Simulation summary

HSE06@PBE predicts that the neutral point defect V<sub>Al</sub> in AlPSe<sub>4</sub> (C2) (periodic cell with 36 atoms) has a computed widest gap near the Fermi level of 1.587 eV, a net spin moment of the cell of 0.998 μB and a largest spin moment on one atom of 0.170 μB.

PBE gives the (010) surface of alpha-V2O5 (Pmmn) (5.8 Å film) an ionization potential of 6.6 eV.

PET-MAD-S 1.6+D3(BJ) (machine-learned potential) gives P<sub>2</sub>S<sub>3</sub> (P-1) (remark: without LO-TO splitting) a top optical phonon of 476 cm⁻¹.

r²SCAN predicts that the (100) GaNbO<sub>4</sub> surface (C2/m) (6.0 Å thin film) has an electron affinity of 3.8 eV.

PBEsol gives the neutral point defect V<sub>P</sub> in K<sub>4</sub>ZnP<sub>2</sub> (R-3m) (+1% biaxial (0001) strain, 28-atom supercell, elemental reference states) a defect formation energy of 2.5 eV.

HSE06@PBE gives ordered Mg<sub>0.5</sub>Zn<sub>0.5</sub>O (P-4m2) a computed band gap of 3.6 eV. Experimentally, Mg0.5Zn0.5O (alloy, P63mc) has a band gap of 4.5 eV (film).

PBE+D3(BJ) predicts that a neutral Li interstitial in Si3GeO8 (C2) (24-atom cell) has a net spin moment of the cell of 1 μB and a largest spin moment on one atom of 0.674 μB.

PBE predicts that the (11-20) ordered In<sub>0.5</sub>Ga<sub>0.5</sub>P<sub>0.5</sub>Sb<sub>0.5</sub> surface (R3m) (6.4 Å thin film) has a mean distance to the nearest neighbour of 2.537 Å, a distance between the film's outermost nuclei of 5.243 Å and a shortest distance between two atoms of 2.403 Å.

PBE gives CuSnO2 (I4mm) a net moment of 0.0 μB per atom.

PBE gives the (11-20) Si<sub>2</sub>CGe surface (P3m1) (5.1 Å thin film) (remark: doubtful: it includes the strain energy of another functional's geometry) a surface energy of 0.5 J/m².

LAK gives the point defect Zn<sub>Ag</sub> (site 2 of 3) in dyscrasite (Ag<sub>3</sub>Sb) (Pmm2) (doped with 16.7% zinc and biaxially strained by -0.5% in the (001) plane) a density of states within about 0.4 eV of the Fermi level of 0.265 states/eV per atom.

PBE gives the (110) ordered Cs<sub>0.5</sub>Rb<sub>0.5</sub> surface (Pm-3m) (12.2 Å thin film) a work function of 2.1 eV.